[TM] AuCs2K3O2Te (P-4m2): volume = 33.3 Å³ per atom
[PBEsol] Ge4Si7Sn (Cm), -1% biaxial strain in the (010) plane: volume = 21.6 Å³ per atom
[vdW-DF-C09] ordered Mg0.6Hg0.4S0.2Te0.8 (R3m): volume = 32.1 Å³ per atom
[HSE06] MAX-phase CGaV2, -2.4% biaxial strain in the (10-10) plane: volume = 11.2 Å³ per atom
[rev-vdW-DF2] HfS3Te3Zr2 (Cm), at 1.5 GPa: volume = 25.2 Å³ per atom
[PET-OMat-S (machine-learned potential)] Cd5MgSe6 (P-62m): volume = 27.9 Å³ per atom
[SevenNet-l3i5 (machine-learned potential)] ordered In0.25Al0.5Ga0.25Sb0.75As0.25 (Pm), -1% biaxial strain in the (001) plane: volume = 29.7 Å³ per atom
[PBEsol] pyrite-type O2Pb (Pa-3), +3% uniaxial strain along [001]: volume = 13.0 Å³ per atom; vs measured: unstrained O2Pb (P42/mnm): volume 13.88 Å³/atom (diffraction)
[rVV10] C7H6N4O (P-1) (remark: doubtful: the cell isn't fully relaxed): volume = 10.2 Å³ per atom
[MACE-MPA-0 (machine-learned potential)] Co5Ge2Ni2Si2 (P3m1), +1% uniaxial strain along [11-20]: volume = 11.9 Å³ per atom
[rVV10] Kr (Fm-3m), at 3 GPa: volume = 33.1 Å³ per atom
[N12] Ni5V (Cmmm): volume = 10.7 Å³ per atom